DFT results

TiCoGa2 [Cmcm], (001) surface, t_film = 6.2 Å
functional: DFT (PBEsol)
density of states within about 0.2 eV of the Fermi energy: 0.735 states/eV per atom

HfNb4MoN6 [R3], P at the N position (site 1 of 2), 1 out of 24
functional: DFT (PBEsol)
substitution energy: 3.58 eV

MnPbTeO6 [P312]
functional: WC
remark: not the ground state
net spin moment: 0.33 μB per atom

chromium gallium carbide MAX phase, As at the Ga position, 1 out of 8
functional: PET-OMat-S (machine-learned potential)
substitution energy: 0.35 eV

Cu2SiSSe2 [Cmc2_1]
functional: DFT (r2SCAN)
volume per atom: 19.5 Å3/atom

FeNi4 [R-3m]
functional: DFT (r2SCAN)
density of states within about 0.4 eV of the Fermi energy: 1.002 states/eV per atom
degree of spin polarisation around E_F: -72.11 %
largest atomic spin magnetic moment: 2.888 μ_B

CaYSc2Se4 [P2/m], neutral interstitial Y, supercell size: 32 atoms, reference: pure elements
functional: r2SCAN+SOC
remark: doubtful: it includes the strain energy of another functional's geometry
formation energy: 4.18 eV

Mo7Cr [R-3m], neutral Mo monovacancy (site 1 of 3), supercell size: 32 atoms, chemical potential limit: Cr-rich
functional: DFT (PBEsol)
remark: doubtful
formation energy: 3.02 eV

Ce3In2 [Immm]
functional: PET-OMat-S (machine-learned potential)
remark: doubtful: it relaxed to a cell whose proportions differ from the given one's by over 8%
ΔE_f: -0.26 eV/atom

Y3Au4Ga2 [C2/m], (110) surface, t_film = 8.2 Å
functional: HISS+SOC
density of states within about 0.2 eV of the Fermi energy: 0.423 states/eV per atom

Sc6PtSeS [P-6]
functional: DFT-LDA
volume per atom: 18.3 Å3/atom

AuAgBiSe3 [P2_1/m], (010) surface, t_film = 8.2 Å
functional: MS-B86bl
E_vac − E_CBM: 4.08 eV

Co2PdNiTe6 [R3], neutral Pd-on-Co antisite (next to 1 Pd and 6 Te), 30 atoms per supercell
functional: hybrid DFT (HSE06)
density of states within about 0.4 eV of the Fermi energy: 0.447 states/eV per atom

Sr2Pd [I4/mcm], (100) surface, t_film = 3.7 Å
functional: HISS
remark: doubtful: it includes the strain energy of another functional's geometry
surface energy γ: 0.51 J/m^2

Sn3SeTe2 [P-3m1], (11-20) surface, t_film = 4.4 Å
functional: N12-SX
E_vac − E_CBM: 3.29 eV

lithium gallium diselenide [I-42d]
functional: hybrid DFT (HSE06)
computed electronic band gap: 3.22 eV
experiment: band gap 3.4 eV (powder, optical band gap)

FrBe2BO3F2 [R32], N substituting for O, 1 in 12
functional: r2SCAN+D3(BJ)-ATM
total magnetic moment per cell: 1 μ_B
largest atomic spin magnetic moment: 0.494 μ_B

Sr2AlO4 [I4/mmm], (001) surface, 18.7 Å film
functional: HISS
computed electronic band gap: 0.00 eV

Zn3Ga3Al [R-3], neutral Al monovacancy, supercell size: 28 atoms, reference: pure elements
functional: DFT (PBEsol)
remark: doubtful
formation energy: 0.44 eV

Ir7Rh [Fm-3m], Au at the Ir position (next to 10 Ir and 2 Rh), 1 out of 28
functional: DFT (r2SCAN)
remark: doubtful
substitution energy: 1.03 eV

YFeF6 [C2/m], (100) surface, t_film = 5.2 Å
functional: hybrid DFT (HSE06)
net spin moment: 0.62 μB per atom

SrGa3Al4 [P4/mmm], Sn substituting for Al, 1 in 16
functional: hybrid DFT (HSE06)
density of states within about 0.4 eV of the Fermi energy: 0.234 states/eV per atom

Ti3RhCo8 [P2/m]
functional: PET-OMat-S (machine-learned potential)
shear modulus (VRH average): 81.12 GPa
Hill Young's modulus E_H: 211.6 GPa
ν_VRH: 0.304
polycrystalline longitudinal sound velocity: 5.843 km s⁻¹
speed of sound (shear waves, polycrystal): 3.101 km s⁻¹
Debye temperature from elastic constants: 453.5 K

SrPtAu11 [P-1], Pd substituting for Au (next to 11 Au, 1 Pt and 1 Sr), 1 in 22
functional: hybrid DFT (HSE06)
substitution energy: -0.23 eV

SnSi2O6 [C222]
functional: DFT (PBEsol)
remark: doubtful: the cell and its end members may not have kept one structure
SiO2–SnO2 mixing energy (P6222 endmembers as reference): 2.940 meV/atom

calcium subnitride [R-3m], neutral interstitial O, supercell size: 36 atoms, chemical potential limit: N-rich
functional: DFT (r2SCAN)
formation energy: -4.77 eV

SnPtS3Te [P3m1], neutral Te monovacancy, 24 atoms per supercell
functional: LDA (VWN)
density of states within about 0.4 eV of the Fermi energy: 0.327 states/eV per atom

NbNi4 [Imma], (001) surface, t_film = 6.1 Å
functional: HSE12
vacuum work function: 4.31 eV

WIrRh [P2_1/m], (010) surface, t_film = 4.3 Å
functional: hybrid DFT (HSE06)
computed electronic band gap: 0.00 eV

InGa2AlP2As2 [Fmm2]
functional: DFT (r2SCAN)
K_0: 76 GPa

Cd5STe4 [I-4m2], (100) surface, t_film = 6.8 Å
functional: DFT (PBEsol)
computed electronic band gap: 1.17 eV

Sr4Pd4Au4As4BiSb3 [I4mm]
functional: DFT (PBEsol)
density of states within about 0.4 eV of the Fermi energy: 0.402 states/eV per atom
SrPdAuAsSb–SrPdAuAsBi mixing energy (P4/nmm endmembers as reference): -2.327 meV/atom